{"compound": "galena (PbS)", "space_group": "Fm3̄m", "method": "WC", "volume [Å³/atom]": 25.6, "lab value": "volume = 26.06 Å³/atom (250 K, diffraction)"}
{"compound": "GaAl3N4", "space_group": "P-43m", "system": "C substituting for N, 1 in 16", "method": "LDA", "calculated largest eigenvalue gap in the neighborhood of the Fermi level [eV]": 2.607, "calculated E_gap (HOMO-LUMO) [eV]": 0.000, "lab value": "Al0.75Ga0.25N (alloy, wurtzite, P63mc): band gap = 5.25 eV (film, 300 K, deep-UV photoluminescence)"}
{"compound": "orthorhombic ordered In₀.₅Ga₀.₅N", "space_group": "Pmn2₁", "method": "GFN1-xTB (tight binding)", "bulk modulus B0 [GPa]": 87}
{"compound": "Pt2GeSi", "space_group": "Pmc21", "method": "r2SCAN", "remark": "doubtful: it includes the strain energy of another functional's geometry", "formation energy [eV atom⁻¹]": -0.56}
{"compound": "trigonal BeCdZn₂S₄", "space_group": "P3m1", "system": "neutral Zn-on-Cd antisite defect, supercell size: 32 atoms", "method": "vdW-DF-C09", "calculated largest eigenvalue gap in the neighborhood of the Fermi level [eV]": 2.076, "calculated E_gap (HOMO-LUMO) [eV]": 2.076}
{"compound": "cubic MoRuSi", "space_group": "F4̄3m", "system": "(110) surface, 10.2-Å-thick slab", "method": "LDA", "remark": "doubtful: it includes the strain energy of another functional's geometry", "surface energy γ [J/m^2]": 2.79}
{"compound": "AgAl3", "space_group": "P-6m2", "system": "(11-20) surface, 7.2 Å film", "method": "PBEsol", "vacuum work function [eV]": 4.13}
{"compound": "V₂AlC MAX phase", "space_group": "P6₃/mmc", "method": "r2SCAN", "DOS within ~0.4 eV of EF [states/eV per atom]": 0.523}
{"compound": "cubic KNaSe", "space_group": "F4̄3m", "method": "LDA", "bulk modulus B0 [GPa]": 24}
{"compound": "AlAs", "system": "(110) thin film, thickness ≈ 10 Å", "method": "AM05", "EA [eV]": 4.52}
{"compound": "monoclinic BaTiO₃", "space_group": "Pm", "system": "neutral O vacancy defect (next to 1 Ti), supercell size: 30 atoms", "method": "PBEsol", "remark": "doubtful: the moment doesn't fit the electron count, so bands are partly filled on this k-mesh", "cell spin magnetic moment [μ_B]": 1.152, "largest atomic spin magnetic moment [μ_B]": 0.090}
{"compound": "monoclinic MnFe₃Pt₅Ni₇", "space_group": "P2", "method": "PET-OMat-S (machine-learned potential)", "volume [Å³/atom]": 12.8}
{"compound": "rhombohedral PbSnSTe", "space_group": "R3m", "method": "PET-MAD-S 1.6 (machine-learned potential)", "minimum optical phonon frequency ω_min at the Γ point (imaginary modes negative) [cm^-1]": -26.66}
{"compound": "wolframite-type ScTaO₄", "system": "(001) surface, 10.3-Å-thick slab", "method": "PBE", "EA [eV]": 3.42}
{"compound": "orthorhombic Na₂SeO₄", "space_group": "Fddd", "system": "neutral Se-on-Na antisite defect, relative to the pure elements, supercell of 28 atoms", "method": "MACE-MPA-0 (machine-learned potential)", "formation energy E_f [eV]": 4.99}
{"compound": "rhombohedral CdCl₂", "space_group": "R3̄m", "system": "2D slab, number of layers: 4", "method": "revPBE+D3(BJ)", "IP [eV]": 7.88}